Computed values

We ran PBE on MnFeCo2 (P4/mmm) and found that its density of states within about 0.2 eV of the Fermi level is 0.547 states/eV per atom, its mean Fermi velocity is 2.946 10⁵ m/s, its spin polarisation near the Fermi level is 61.57 % and its largest spin moment on one atom is 3.051 μB.
When chalcopyrite AgGaSe2 (I-42d) (-2.4% biaxial strain in the (001) plane) is calculated with PBEsol, the strain normal to the (001) plane is 3.468 %.
We ran PET-OMAD-S (machine-learned potential) on a sheet of Ge2NBr and found that its mean in-plane Young's modulus of the sheet is 76.40 N/m.
We ran PET-OMat-S (machine-learned potential) on Ni2Zn2SbAs (P4mm) (-1% uniaxial strain along [001]) and found that its volume is 15 Å³/atom.
We ran PBEsol+SOC on a sheet of GaSBr and found that its electron effective mass is 0.64 m_e.
We ran PET-OMAD-S (machine-learned potential) on wurtzite CdSe (P63mc) (+1.6% biaxial strain in the (11-20) plane) and found that its lowest optical phonon at the zone centre (negative if imaginary) is 34.10 cm⁻¹.
We ran PBEsol on tetragonal Cd2CuTi (P4/mmm) (at 16 GPa) and found that its calculated band gap is 0.0 eV.
We ran PBE on 413 MAX phase AlN3Ti4 (-1.2% uniaxial strain along [11-20]) and found that its volume is 11 Å³/atom. As measured, unstrained AlN3Ti4 (P63/mmc) has a volume of 11.33 Å³/atom (diffraction).
When orthorhombic O5Ta2 (Cmmm) (+1.6% uniaxial strain along [010]) is calculated with PBEsol, the calculated smallest direct gap is 2.785 eV. In the lab, unstrained O5Ta2 (Amm2) shows a band gap of 4.0 eV (powder, diffuse reflectance).
We ran MS2 on tetragonal ClNdO (P4/nmm) (+1.5% uniaxial strain along [100]) and found that its magnetic moment is 1.0 μB/atom.
We ran PBEsol on trigonal C6HfNb2Ta2Ti (P3m1) and found that its density of states within about 0.4 eV of the Fermi level is 0.305 states/eV per atom.
We ran LDA on monoclinic O10Ta3V (Pm) (+3.6% biaxial strain in the (001) plane) and found that its lattice constant a is 3.986 Å, its lattice constant b is 3.888 Å, its lattice constant c is 12.27 Å, its density is 6.580 g/cm³, its mean distance to the nearest neighbour is 1.834 Å and its shortest distance from Ta to its first shell of neighbours is 1.811 Å.
We ran PW91 on tetragonal Al2LuO6Y (P4/mmm) (remark: doubtful: it includes the strain energy of another functional's geometry) and found that its formation energy is -3.3 eV/atom.
When Zn2SSe (R-3m) is calculated with PBE, the volume is 18 Å³/atom.
When rhombohedral CoNiSi4 (R-3m) (-1.6% uniaxial strain along [0001]) is calculated with PBE, the density of states within about 0.4 eV of the Fermi level is 0.216 states/eV per atom, the energy relative to the unstrained cell is 2.933 meV/atom and the uniaxial stress, positive in tension is -4.457 GPa.
We ran PBEsol on trigonal CGe2HfSi2 (P3m1) and found that its lattice constant a is 3.128 Å, its lattice constant c is 11.43 Å, its density is 6.722 g/cm³ and its mean distance to the nearest neighbour is 2.207 Å.
We ran SevenNet-0 (machine-learned potential) on monoclinic HfMoO4 (P21/c) and found that its lowest optical phonon at the zone centre (negative if imaginary) is 85.13 cm⁻¹.
When rhombohedral GaInO3 (R32) (+1.5% uniaxial strain along [0001]) is calculated with r2SCAN (remark: doubtful), the hole mass (harmonic mean over directions) is 2.437 m_e.
We ran PBE on CsH2SbO4 (P21) (-2.25% biaxial strain in the (001) plane, other dimensions held) and found that its electron effective mass is 0.61 m_e.
When hcp Cu is calculated with SCAN, the volume is 11 Å³/atom. In experiments on Cu (Fm-3m), the volume is 11.81 Å³/atom (diffraction).
When pyrite-type CdSe2 (Pa-3) (+2% biaxial strain in the (001) plane) is calculated with PET-OMat-S (machine-learned potential), the energy relative to the unstrained cell is 3.384 meV/atom and the mean in-plane stress, positive in tension is 0.987 GPa.
We ran r2SCAN on monoclinic Si7Sn9 (Cm) (+1.2% biaxial strain in the (001) plane) and found that its energy relative to the unstrained cell is 2.551 meV/atom and its mean in-plane stress, positive in tension is 1.191 GPa.
We ran HSE06 on orthorhombic Ba2O6SnTi (Pmm2) (on the lattice of Pb2TiSnO6) and found that its calculated band gap is 3.9 eV.
We ran PBEsol on BiAlO3 (R3m) (at 7.5 GPa) and found that its change in volume is -4.894 %.
When a two-dimensional crystal of Bi5SbSeTe8 (+0.75% uniaxial strain along a shortest lattice vector) is calculated with PBEsol, the energy relative to the unstrained cell is 0.302 meV/atom and the uniaxial stress, positive in tension is 0.408 N/m.
We ran revPBE on NiFe (Pm-3m) and found that its formation energy is 0.0 eV/atom.
When rhombohedral In2NP (R3m) is calculated with SevenNet-0 (machine-learned potential), the formation energy is 0.1 eV/atom.
We ran PBEsol on orthorhombic LaSnZn (Ima2) (+1.6% uniaxial strain along [010], other dimensions held) and found that its mean distance to the nearest neighbour is 2.834 Å, its shortest distance from Zn to its first shell of neighbours is 2.554 Å and its longest distance from Zn to its first shell of neighbours is 2.729 Å.
We ran GW (G₀W₀@PBE) on hexagonal MoSe4W (P-6m2) (+1.5% biaxial strain in the (0001) plane) and found that its calculated band gap is 1.2 eV. Experimentally, Mo0.5W0.5Se2 (monolayer, P63/mmc) has an optical gap of 1.65 eV (monolayer, 12 K, photoluminescence).
We ran r²SCAN+D3(BJ) on orthorhombic Se2Si (-0.75% biaxial strain in the (001) plane) (remark: without LO-TO splitting) and found that its highest zone-center phonon is 508 cm-1. As measured, unstrained Se2Si (bulk chain structure of edge-sharing tetrahedra, Ibam) has a highest zone-centre phonon of 515 cm⁻¹ (Raman).
We ran PBEsol on cubic Mn3Pt (Pm-3m) (on the lattice of PtNi3) and found that its elastic constant C44 is 243.1 GPa, its largest spin moment on one atom is 0.579 μB, its Poisson's ratio (Hill average) is 0.226, its longitudinal speed of sound in a polycrystal is 6.475 km/s, its transverse speed of sound in a polycrystal is 3.854 km/s and its elastic Debye temperature is 560.1 K. Experiment gives Mn3Pt (Pm-3m) an ordered moment of 3 μB (for Mn, give or take 0.3, at 77 K, by neutron diffraction, on a powder).
When monoclinic Se8Sn3Ta (P2/m) (+1% biaxial strain in the (010) plane) is calculated with r²SCAN+D3(BJ), the lattice constant a is 6.250 Å, the lattice constant b is 3.716 Å, the lattice constant c is 13.56 Å, the density is 6.161 g/cm³, the mean distance to the nearest neighbour is 2.652 Å and the shortest distance from Sn to its first shell of neighbours is 2.687 Å.